Simulation summary

1. Nb₃Co₃Ge₂Si (P-6): DFT (PBEsol) volume per atom 13.6 Å³/atom
2. MAX-phase Nb₂CGe: DFT (r2SCAN) volume per atom 14.4 Å³/atom
3. HfMoCN (P3m1), +1.5% biaxial strain in the (0001) plane: PET-OMat-S (machine-learned potential) volume per atom 11.2 Å³/atom
4. Hf₃Fe₆Sn₂C (P-3m1): PET-OMat-S (machine-learned potential) volume per atom 13.9 Å³/atom
5. rocksalt sodium fluoride: DFT-LDA volume per atom 11.4 Å³/atom; vs experiment: volume = 12.49 Å³/atom (341 K, diffraction)
6. Ag₂PbPBr (Cmmm): DFT-LDA volume per atom 23.2 Å³/atom
7. GaAl (P-3m1), (0001) in-plane biaxial strain of +1.2%: DFT (PBE) volume per atom 18.0 Å³/atom
8. NaAgF₂ (P4/mmm): DFT (PBEsol) volume per atom 13.9 Å³/atom
9. Hf₂Ag (I4/mmm): SevenNet-0 (machine-learned potential) volume per atom 20.8 Å³/atom
10. ZnHgTe₂ (R3m), (0001) in-plane biaxial strain of +1%: Stillinger-Weber (force field) volume per atom 31.2 Å³/atom
11. fluorite-type copper dialuminide: SevenNet-0 (machine-learned potential) volume per atom 16.0 Å³/atom; vs experiment: CuAl2 (I4/mcm): volume = 14.96 Å³/atom (diffraction)
12. R8 Ge (R-3): Tersoff (force field) (remark: doubtful: it relaxed to a cell whose proportions differ from the given one's by over 8%) volume per atom 20.7 Å³/atom; vs experiment: Ge (Fd-3m): volume = 22.64 Å³/atom (298 K, diffraction)
13. Mg2CdHgTe4 (Cm): revPBE+D3(BJ) volume per atom 33.3 Å³/atom
14. TaS2 (R-3m): PBE+D3(BJ) volume per atom 19.0 Å³/atom; vs experiment: TaS2 (Fmm2): volume = 35.06 Å³/atom (diffraction)
15. InBSb2 (R3m): DFT-LDA volume per atom 25.0 Å³/atom
16. B2 BeNi, (001) in-plane biaxial strain of -0.8%: DFT (PBEsol) volume per atom 8.6 Å³/atom